Simulation summary

Task: estimate the r²SCAN result for lanthanum tungsten nitride (LaWN$_3$) (R3c).
Answer: shear modulus 57 GPa and Young's modulus 155 GPa

Task: estimate the r2SCAN+rVV10 result for the (221) facet of ZnGaAl$_2$ (P4/mmm).
Answer: surface energy 0.92 J/m2

Task: estimate the r²SCAN result for Lu$_5$Zr$_3$Co$_{16}$ (P-43m).
Answer: largest atomic moment 1.38 μB, magnetisation 0.52 T, size of the spin polarisation at Fermi level 42 % and lead of parallel spins over the best other order 44 meV per magnetic atom

Task: estimate the r²SCAN result for the (0001) surface of NaZrSe2 (R-3m).
Answer: work function 1.90 eV

Task: estimate the revTPSS result for Ca$_5$YPbCBiO (Pmmm).
Answer: magnetic moment 0.00 μB/atom

Task: estimate the r2SCAN, intrinsic part, bands filled at 300 K result for Cu$_7$Ni$_2$Te$_{12}$ (Pm).
Answer: spin Hall conductivity in r2SCAN with the spin along its own flow 290 ħ/e S/cm and spin Hall conductivity in r2SCAN 125 ħ/e S/cm

Task: estimate the r²SCAN result for the (0001) facet of calcium metatantalate (CaTa$_2$O$_6$) (P-3).
Answer: ionization potential 5.92 eV

Q: What does r²SCAN give for LiCaN$_4$ (P4/mmm)?
A: The formation energy is -0.47 eV/atom.

Task: estimate the QSGW with the vertex result for c-boron phosphide.
Answer: band gap by QSGW with the vertex 2.25 eV and least direct gap by QSGW with the vertex 4.62 eV
In the lab, it shows a band gap of 2.0 eV (adamantine, 300 K). In the lab, BP (F-43m) shows a smallest direct gap of 4.25 eV (film, photo- and electroreflectance).

Task: estimate the r2SCAN, from the Fermi surface result for Hf4Al3SiC7 (P3m1).
Answer: mean plasma frequency 3.03 eV

Task: estimate the r²SCAN result for Ni$_2$CrWO$_8$ (P2).
Answer: largest atomic moment 1.54 μB, magnetisation 0.00 T and lead of parallel spins over the best other order -24 meV per magnetic atom

Task: estimate the r2SCAN+U result for CrRhF$_6$ (R32).
Answer: volume 11.6 Å³/atom

Task: estimate the r²SCAN result for HgBe$_3$I$_4$Br$_4$ (Cc).
Answer: magnetic moment 0.00 μB/atom

Q: What does a calculation of effective masses (r2SCAN on HSE06's structure, without spin-orbit coupling) give for LiGaO2 (Pna21)?
A: The holes' distance to the next band at their edge is 0.09 eV.

Q: What does rev-vdW-DF2 give for KBi(CO3)2 (P21)?
A: The magnetic moment is 0.00 μB/atom.

Task: estimate the r2SCAN+rVV10 result for ZnGe$_2$Se (R3m).
Answer: bulk modulus 68 GPa

Task: estimate the HSE06, on the structure from r2SCAN result for CaMgMn$_2$O$_4$ (Cmmm).
Answer: electronic permittivity 3.95

Q: What does r²SCAN give for BaWO4 (P21/c)?
A: The formation energy is -2.84 eV/atom.
In experiments on BaWO4 (I41/a), the formation enthalpy is -402 kcal/mol (298 K).

Task: estimate the r2SCAN+rVV10 result for Cs2Hg3Se4 (Ibam).
Answer: shear modulus 11 GPa and Young's modulus 29 GPa

Q: What does r2SCAN+U give for Ca$_2$FeMo$_3$O$_{12}$ (C2/c)?
A: The shear modulus is 29 GPa and the Young's modulus is 79 GPa.

Q: What does Meep, on r2SCAN with the gap of HSE06 give for BaPbLuTaO$_6$ (R3) (gap: HSE06, wavelength: 193, period: 100, width: 30, height: 150)?
A: The wire-grid extinction ratio at 193 nm is 43.5 dB and the wire-grid transmittance at 193 nm is 17 %.

Task: estimate the r²SCAN result for AuGaO$_2$ (R-3m).
Answer: density 10.31 g/cm³, energy above competing phases 3 meV/atom and cohesive energy 4.32 eV/atom

Q: What does r²SCAN give for the (0001) facet of SrNi$_2$Si (R-3m) (nonmagnetic calculation)?
A: The work function is 2.44 eV.

Q: What does GGA-PBEsol give for NbRu3RhGa3 (R-3m)?
A: The magnetic moment is 0.00 μB/atom.

Task: estimate the r2SCAN+rVV10 result for ThSn$_2$N (Cmcm).
Answer: volume 24.2 Å³/atom

Q: What does GGA-PBEsol give for LiTb$_4$Ga$_6$Al$_6$ (Im-3m)?
A: The mean linear thermal expansion at 300 K in the full quasi-harmonic approximation by PBEsol is 16.5 10⁻⁶/K and the share of the positive part of the expansion at 300 K that modes with a negative Grüneisen parameter cancel, by PBEsol is 0.00 %.

Q: What does DD-RSH-CAM with spin-orbit coupling give for As$_2$Te$_2$S (R-3m)?
A: The computed excess of the least direct gap over the band gap by DD-RSH-CAM is 0.04 eV.

Task: estimate the r²SCAN result for Mg$_2$AgB$_2$ (R-3m).
Answer: resistivity at 300 K of a square wire 8 nm wide in r2SCAN 19.5 μΩ cm

Q: What does strained cells' levels (r2SCAN, without spin-orbit coupling) give for alpha-germanium monoselenide (temperature: 600, bands: hse06, carriers: electrons, doping: 19)?
A: The electrons' deformation potential is 4.9 eV.

Q: What does r2SCAN+rVV10 give for Ba$_2$TiNb$_2$WO$_{12}$ (P1)?
A: The volume is 13.5 Å³/atom.

Q: What does an optimally tuned hybrid (PBE-based) give for Bi$_2$OS$_2$ (P4/nmm)?
A: The tuned share of exact exchange at short range is 22.9 % and the spread of the Wannier function that it's tuned on is 2.80 Å².

Task: estimate the r2SCAN, Reuss's bound at 300 K result for CaAl$_4$As$_4$ (P-3m1).
Answer: Reuss bulk modulus at 300 K by r2SCAN 65.5 GPa